crystal & space group & theory & remark & atomic volume [Å³ per atom] & experiment \\
\hline
LuO$_{2}$ & C2/m, no. 12 & r2SCAN & - & 12 & - \\
NiHfAs2 & P4/nmm & PET-OMat-S (machine-learned potential) & - & 16 & - \\
Ni$_{3}$AgLa$_{2}$As$_{4}$ & P-4m2, no. 115 & r2SCAN & - & 18 & - \\
CsCl-type H$_{4}$NF & - & rVV10 & - & 6 & H4NF (P63mc): volume = 10.17 Å³/atom (diffraction) \\
MoZnN$_{2}$ & P6$_{3}$/mmc, no. 194 & r2SCAN & - & 10 & - \\
Be$_{2}$Ge$_{2}$PAs$_{3}$ & C2, no. 5 & LDA & - & 19 & - \\
AgLiSr$_{2}$Te$_{2}$F$_{2}$ & P-4m2, no. 115 & PBEsol & - & 22 & - \\
Sn$_{4}$FeMn & I422, no. 97 & PBEsol & - & 18 & - \\
CuCaBaO$_{3}$ & C2/m, no. 12 & SevenNet-l3i5 (machine-learned potential) & - & 15 & - \\
HfY$_{4}$N$_{5}$ & I4/m, no. 87 & PBEsol & - & 14 & - \\
Pb2HgS2I2 & C2/m & r2SCAN & - & 33 & - \\
CuCo$_{4}$Sc$_{5}$ & P4/mmm, no. 123 & r2SCAN & - & 15 & - \\
BaMn2Ge2 & I4/mmm & SevenNet-0 (machine-learned potential) & doubtful: it relaxed to a cell whose proportions differ from the given one's by over 8% & 22 & - \\
Pt4Mg5Ga & C2/m & r2SCAN & - & 18 & - \\
ZrBi$_{2}$SrO$_{6}$ & R3, no. 146 & HSE06 & - & 16 & - \\
La$_{8}$P$_{4}$S$_{3}$ & C2/m, no. 12 & HSE06 & - & 28 & - \\